Calculated properties

r2SCAN predicts that Cu$_4$Ag$_3$Rh in No. 10 has a ΔE$_f$ of 0.17 eV atom⁻¹.
HSE06 predicts that Al5N3P2 in I4/mmm has a DOS within ~0.2 eV of E$_F$ of 0.080 states/eV per atom.
PBEsol predicts that MoRaF$_6$ in No. 166 (ε$_{biax}$ = +2% in the (11$\bar{2}$0) plane, all other strains zero) has a net magnetization of 0.25 μ_B/atom.
MACE-MPA-0 (machine-learned potential) predicts that Pt$_6$SiSb in No. 123 (remark: without LO-TO splitting) has an ω$_{max}$(Γ) of 187 cm^-1.
r2SCAN+rVV10 gives VTa$_2$HfS$_8$ in No. 10 a net magnetization of 0.16 μ_B/atom.
r2SCAN predicts that anti-Ruddlesden–Popper Bi$_2$Ca$_4$O (+1.5% uniaxial deformation along [100]) has an average volume per atom of 26.8 Å^3/atom.
r2SCAN gives AuRhTa$_{12}$Sb$_2$ in No. 25 ((001)-plane biaxial strain: -0.8%) a largest Ta–ligand distance in the first coordination shell of 3.243 Å and a strain perpendicular to the (001) plane of 0.463 %.
rev-vdW-DF2 predicts that silver(I) cyanide in No. 160 (ε$_{biax}$ = +1% in the (11$\bar{2}$0) plane, all other strains zero) has a hole effective mass m$_h$* harmonically averaged over directions of 1.544 m₀, an E(ε) − E(0) of 2.226 meV atom⁻¹ and a mean in-plane normal stress in the tension-positive convention of 2.033 GPa.
SOGGA predicts that BiAlS in No. 36 ((001)-plane biaxial strain: -3%) (remark: doubtful) has an E(ε) − E(0) of 15.18 meV atom⁻¹.
rev-vdW-DF2 predicts that silicon(IV) oxide in No. 14 ((100)-plane biaxial strain: -1.5%) has a hole effective mass m$_h$* harmonically averaged over directions of 2.726 m₀.
PET-OMat-S (machine-learned potential) gives Pt$_5$Mo$_3$ in No. 123 (remark: without LO-TO splitting) an ω$_{max}$(Γ) of 222 cm^-1.
PBEsol predicts that Sn$_2$Os$_3$Nb$_2$ in No. 160 (-1% uniaxial deformation along [0001]) (remark: doubtful: the gap is so narrow that the bands may be crossed or inverted) has a computed lowest direct bandgap of 0.699 eV.
SCAN+rVV10 gives PdF2 in Fm-3m an average volume per atom of 12.0 Å^3/atom. Measurements on PdF2 (P42/mnm) find a volume of 13.64 Å³/atom (diffraction).
RPA@r2SCAN gives Au$_3$Ta in No. 221 a ΔE$_f$ of 0.33 eV atom⁻¹.
r2SCAN gives Pb$_4$GeTe$_5$ in No. 166 a ρ$_{calc}$ of 7.708 g/cc, a nearest-neighbor distance averaged over all atoms of 3.194 Å, an a of 4.531 Å, a lattice constant c of 55.95 Å and a mean Pb-site bond distance (CN = 6) of 3.252 Å.
PBEsol gives MnKAs in No. 129 (external pressure of 4.5 GPa) an aggregate shear-wave velocity V$_S$ of 2.156 km/s and a Debye temperature from elastic constants of 268.0 K.